PBEsol run on MgZn3S4 (space group P3m1), (11-20) surface, 7.7 Å film finished: surface energy = 0.49 J m⁻²
MACE-MPA-0 (machine-learned potential) run on rock-salt InAs (space group Fm3̄m) finished: volume = 23.4 Å^3/atom [expt.: InAs (F-43m): volume = 27.79 Å³/atom (diffraction)]
LDA run on Cd₅ZnS₃Se₃ (space group P3m1), substitutional Sb on the S site (Sb_S) (next to 4 Cd), 1/9 substitution finished: ΔE_sub = 2.56 eV
PBEsol run on tetragonal BaTiO₃ (space group P4mm), neutral O-site vacancy (V_O) (next to 1 Ti), 30-atom cell, chemical potentials of the pure elements finished: formation energy = 5.44 eV
PBEsol run on WMo(100) (space group Cmmm), 4.7-Å-thick slab finished: electron work function = 4.22 eV
PBEsol run on α-Sr₂VO₄(001) (space group I4/mmm), 18.8-Å-thick slab finished: electronic density of states near the Fermi level (within about 0.2 eV) = 0.349 states/eV per atom, spin polarization near E_F = 83.43 %, largest atomic spin magnetic moment = 0.573 μB
PBEsol run on HfTiO₄ (space group P2₁/m), substitutional N on the O site (N_O) (next to 1 Ti), 1/32 substitution finished: lattice constant a = 5.611 Å, length of lattice vector b = 3.356 Å, length of lattice vector c = 7.185 Å, avg. dopant–NN distance = 1.913 Å, change in cell volume per atom = 0.272 %
PBE run on HfZrO₄(100) (space group Pmmn), 3.6-Å-thick slab finished: calculated bandgap = 3.69 eV
PBEsol run on Al(311) (space group Fm3̄m), 10.9-Å-thick slab finished: average nearest-neighbor distance = 2.812 Å, height difference between the highest and lowest nuclei in the film = 9.698 Å, shortest interatomic distance = 2.791 Å
r2SCAN run on CuPt-ordered Ga₂AsSb (space group R3m), substitutional Ge on the As site (Ge_As), 1/7 substitution finished: ΔE_sub = 0.97 eV
PBE+D3(BJ) run on Ce2TeI2 (space group R-3m), sheet, 1 layer finished: electron work function = 3.79 eV
HSE06@PBE run on corundum-type Ga₂O₃(0001), 6.8-Å-thick slab finished: electron affinity (EA) = 3.89 eV [expt.: Ga2O3 (C2/m): electron affinity = 4 eV (approximate)]
WC run on CdMg₂ZnSe₄ (space group P4̄2m) finished: effective mass of electrons = 0.13 mₑ
non-SCC DFTB+LJ (tight binding) run on C (space group R-3) finished: calculated bandgap = 6.36 eV [expt.: C (diamond II, Fd-3m): band gap = 5.47 eV]
PBE run on Si₃GeN₄O₂ (space group P1) finished: alloy formation enthalpy from the Cmc21 parent compounds Ge₂N₂O and Si₂N₂O = 2.705 meV/atom
PBE run on HfSn₃O₈ (space group I4̄2m) (remark: doubtful: the cell and its end members may not have kept one structure) finished: alloy formation enthalpy from the P42/nmc parent compounds HfO₂ and SnO₂ = -10.64 meV/atom
LAK run on MgZnSe₂ (space group P3m1), neutral Zn-site vacancy (V_Zn), -0.8% biaxial strain in the (0001) plane, 36-atom supercell finished: total spin magnetic moment of the cell = 1.981 μB, largest atomic spin magnetic moment = 0.272 μB
PBEsol run on GeO2 (space group P63/mmc) finished: enthalpy of formation = -1.57 eV per atom [expt.: GeO2 (phase not stated): formation enthalpy = -580 kJ/mol, or -2 eV/atom (298 K)]
PET-OMat-S+D3(BJ) (machine-learned potential) run on SnPtS4 (space group P2/m) (remark: without LO-TO splitting) finished: maximum zone-center phonon frequency (no LO-TO splitting) = 336 1/cm
LDA run on Fe₂CoNi(001) (space group Cmcm), 4.1-Å-thick slab finished: electronic density of states near the Fermi level (within about 0.2 eV) = 1.004 states/eV per atom, spin polarization near E_F = -62.14 %, largest atomic spin magnetic moment = 2.800 μB
r2SCAN run on Sn2GeSi5 (space group Cmm2), neutral Ge-on-Sn antisite, 32-atom cell, from the pure elements finished: formation energy = -0.29 eV
PBE run on GeSi₃(100) (space group Pmn2₁), d_slab = 3.9 Å, hydrogen termination finished: calculated E_g (direct) = 3.203 eV
PBEsol run on Fe, (001) film, about 7 Å thick, with Ti for the outermost Fe finished: electronic density of states near the Fermi level (within about 0.2 eV) = 1.198 states/eV per atom, spin polarization near E_F = 17.23 %, largest atomic spin magnetic moment = 2.768 μB
LDA run on Janus SnSSe, ultrathin sheet, layer number N = 1 finished: effective mass of electrons = 0.34 mₑ
LDA run on cotunnite-type PbF₂ (remark: doubtful: it includes the strain energy of another functional's geometry) finished: enthalpy of formation = -2.52 eV per atom [expt.: formation enthalpy = -676.97 kJ/mol, or -2.3388 eV/atom (alpha, 298.15 K)]
PBEsol run on Y2ScAlO6 (space group R3) finished: enthalpy of formation = -3.51 eV per atom
SevenNet-0 (machine-learned potential) run on KNaSbNbO6 (space group F-43m) finished: bulk modulus B_0 = 161 GPa
PBEsol run on CuPt-ordered Ga₂PAs, neutral Ga-on-P antisite (Ga_P), 28-atom cell, chemical potentials of the pure elements finished: formation energy = 2.34 eV
LDA run on MoSeTe (space group P6̄m2), substitutional Bi on the Te site (Bi_Te), 1/8 substitution (remark: doubtful: it includes the strain energy of another functional's geometry) finished: ΔE_sub = 1.30 eV
r2SCAN run on rock-salt LiF finished: calculated bandgap = 10.33 eV [expt.: band gap = 13.6 eV (direct)]
PBE0@PBE run on Pb₆SeSTe₄ (space group Cmmm) finished: calculated bandgap = 1.21 eV
PBEsol run on TiMoC₂(112̄0) (space group R3̄m), 6.1-Å-thick slab finished: electron work function = 4.19 eV